DFT results

According to DFT-PBEsol, Al2 Ga1 Sb3 (space group I-4m2, tetragonal) has an orientationally averaged effective hole mass (harmonic average) of 0.121 m_0.
At the DFT-PBEsol level, Au3 Cs1 S2 (space group P-3m1, trigonal) shows a lowest zone-center optical phonon frequency (negative if imaginary) of 41.26 1/cm.
According to DFT-r2SCAN, C3 Hf1 Ti2 (space group I4/mmm, tetragonal) has a DOS near E_F (about ±0.2 eV) of 0.121 states/eV per atom.
According to PET-MAD-S 1.6 (machine-learned potential), Ag3 B2 La1 (space group P6/mmm, hexagonal) has a second-order elastic constant C44 of 59.71 GPa, a ν_H of 0.335, a v_L (polycrystal) of 4.440 km s⁻¹, a speed of sound (shear waves, polycrystal) of 2.213 km s⁻¹ and a Debye characteristic temperature from elastic data of 294.2 K.
At the DFT-PBEsol level, rock-salt rubidium hydride (space group Fm-3m, cubic) shows an a of 5.927 angstrom, a mass density of 2.759 g/cc and an avg. NN distance r_NN of 2.963 angstrom. In experiments on RbH (Fm-3m), a = 6.037 Å (X-ray diffraction) and the density is 2.59 g/cm³ (298 K).
At the DFT-PBEsol level, fluorite-type AuIn2 (+0.5% uniaxial strain parallel to [001]) shows a resistivity ρ at 300 K of 8 uOhm cm. In the lab, unstrained AuIn2 (Fm-3m) shows a resistivity of 6.3 μΩ cm (273 K).
According to PBE+D3, C1 Li1 (space group Immm, orthorhombic) (at p = 2 GPa) has a calculated band gap E_g of 3.0 eV.
At the DFT-PBEsol level, quartz (silica) (space group P3_121, trigonal) (-1% (0001) biaxial strain) shows an out-of-plane strain ε_⊥ for the (0001) orientation of 0.203 %.
At the DFT-PBEsol level, As1 Ba1 Mg2 Sb1 (space group C2/m, monoclinic) shows a mass density of 4.389 g/cc, an avg. NN distance r_NN of 2.874 angstrom, an a of 17.60 angstrom, a b-axis length of 4.606 angstrom, a unit cell dimension c of 8.000 angstrom and a conventional-cell β of 116.7 °.
At the DFT-PBE level, S1 Te1 Zn2 (space group P-4m2, tetragonal) (+3.6% (001) biaxial strain) shows an orientationally averaged effective hole mass (harmonic average) of 0.258 m_0.
At the DFT-PBEsol level, AlCu (space group P63/mmc) shows a Debye characteristic temperature from elastic data of 434.5 K.
According to DFT-PBEsol, sodium indate (space group R-3m, rhombohedral) (+2.4% (0001) biaxial strain) has a second-order elastic constant C33 of 126.7 GPa, a second-order elastic constant C44 of 42.69 GPa, an elastic strain energy of 11.04 meV per atom, a mean in-plane stress (negative in compression) of 6.041 GPa, a ν_H of 0.240 and a v_L (polycrystal) of 5.342 km s⁻¹.
At the DFT-PBEsol level, Be8 S7 Se1 (space group F-43m, cubic) shows a maximum zone-centre vibrational frequency of the computational cell of 659.9 1/cm and a ΔE_mix vs. F-43m BeSe and F-43m BeS of 7.629 meV per atom.
According to revTPSS, sodium titanium disulfide (space group R-3m, rhombohedral) has a DOS near E_F (about ±0.2 eV) of 0.615 states/eV per atom and a mean magnitude of the group velocity on the Fermi surface of 3.132 10⁵ m/s.
According to DFT-PBE, B2 HfRu (space group Pm-3m, cubic) has a mean atomic volume of 17 Å³/atom. Measurements on HfRu (Pm-3m) find a volume of 16.90 Å³/atom (diffraction).
At the DFT-PBE level, N4 Ti1 Zr3 (space group I4/mmm, tetragonal) shows a ΔH_f of -1.7 eV per atom.
According to DFT-PBE, fluorite-type platinum dialuminide has a DOS near E_F (about ±0.2 eV) of 0.400 states/eV per atom and a mean magnitude of the group velocity on the Fermi surface of 9.888 10⁵ m/s.
At the DFT-PBE level, vanadium (space group Im-3m, cubic) (+1.5% uniaxial strain parallel to [001]) shows a mean atomic volume of 14 Å³/atom. In the lab, unstrained V (Im-3m) shows a volume of 13.83 Å³/atom (diffraction).
According to DFT-r2SCAN, Cu1 Zn1 (space group Fd-3m, cubic) has a DOS near E_F (about ±0.2 eV) of 0.238 states/eV per atom and a mean magnitude of the group velocity on the Fermi surface of 13.54 10⁵ m/s.
According to DFT-r2SCAN, Ag1 In1 Ni2 (space group Fm-3m, cubic) has a ΔH_f of 0.0 eV per atom.
At the vdW-DF-C09 level, Ti2CAl MAX phase shows a DOS near E_F (about ±0.2 eV) of 0.331 states/eV per atom.
According to DFT (LDA), fluorite ceria (+2.25% (001) biaxial strain) has a calculated band gap E_g of 1.7 eV. Measurements on unstrained CeO2 (Fm-3m) find a band gap of 3.2 eV (bulk).
According to LDA (VWN), rock-salt yttrium monoselenide (space group Fm-3m, cubic) has a DOS near E_F (about ±0.2 eV) of 0.497 states/eV per atom, a mean magnitude of the group velocity on the Fermi surface of 8.460 10⁵ m/s, an intraband plasma frequency ω_p (isotropic average) of 6.495 eV and a directionally averaged resistivity–mean free path product of 10.45 10⁻¹⁶ Ω m².
At the PBEsol+D3 level, cadmium telluride shows a calculated lowest direct band-gap energy E_dir of 0.602 eV. Measurements on it find a band gap of 1.45 eV (298 K).